Within GGA-PBEsol, MgZnSSe (P3m1) (-0.5% biaxial strain in the (0001) plane) is found to have a volume per atom of 22.3 Å3/atom.

Within r²SCAN, W3Mo2 (R-3m) is found to have a volume per atom of 15.8 Å3/atom.

Within PET-MAD-S 1.6 (machine-learned potential), ordered AlP0.5As0.5 (P-4m2, No. 115) (+2% biaxial strain in the (001) plane) is found to have a volume per atom of 22.1 Å3/atom.

dicalcium nitride (R-3m, No. 166) (at 1 GPa) was studied in GGA-PBE, where its volume per atom equals 23.1 Å3/atom. As measured, Ca2N (R-3m) at ambient pressure has a volume of 24.02 Å³/atom (298 K, diffraction).